DFT results

orthorhombic bismuth thioiodide (Pnma), (010)-oriented surface, d_slab = 6.2 Å by PW91 => electron affinity χ 4.1 eV; vs lab value: BiSI (Pnma): electron affinity = 4.3 eV (film, nanostructure, UPS ionisation energy minus optical gap)
rhombohedral diantimony triselenide (R3̄m), isolated sheet, 3L by PBE+D3(BJ) => electron affinity χ 4.9 eV; vs lab value: Sb2Se3 (Pnma): electron affinity = 4.15 eV
stannic sulfide, neutral sulfur antisite on the tin site in a sheet, 36 atoms per supercell by HSE06 => electron affinity χ 5.1 eV
wurtzite gallium monoarsenide, (101̄0)-oriented surface, d_slab = 13.7 Å by HSE06@PBE => electron affinity χ 3.7 eV; vs lab value: GaAs (F-43m): electron affinity = 4.06 eV
rhombohedral SnBiSbTe₄ (R3m), isolated sheet, 2L by rev-vdW-DF2 (remark: doubtful) => electron affinity χ 4.5 eV
tetragonal BaAl₂Te₄ (I422), (100)-oriented surface, d_slab = 8.5 Å by PBEsol => electron affinity χ 3.4 eV
monoclinic Bi₄S₃Te₃ (Cm), (010)-oriented surface, d_slab = 8.4 Å by PBEsol => electron affinity χ 4.0 eV
WMoSe₄, isolated sheet by PBEsol => electron affinity χ 3.7 eV
alpha-germanium(II) selenide (Pnma), isolated sheet, 3L by LAK => electron affinity χ 3.5 eV; vs lab value: GeSe (Pnma): electron affinity = 4.27 eV (ionisation energy less the band gap)
GaB2N3 (Imm2), (100) surface, 5.4 Å film by rSCAN => electron affinity χ 3.4 eV
KLaTi2O6 (I-42m), (100) surface, 8.3 Å film by PBE => electron affinity χ 3.7 eV
rock-salt LiCl (Fm-3m), (110) surface, 14.3 Å film by HSE06@PBE => electron affinity χ 1.3 eV
triclinic LiBeBO₃ (P1̄), (010)-oriented surface, d_slab = 11.9 Å by HSE06@PBE => electron affinity χ 1.2 eV
antifluorite dilithium selenide, (111)-oriented surface, d_slab = 6.9 Å by PBEsol => electron affinity χ 1.5 eV
trigonal CaCd₂P₂ (P3̄m1), (112̄0)-oriented surface, d_slab = 8.6 Å by PBE+D3(BJ) => electron affinity χ 3.6 eV
zinc-blende AlP (F-43m), (110) surface, 13.5 Å film by PBE+D3(BJ) => electron affinity χ 4.6 eV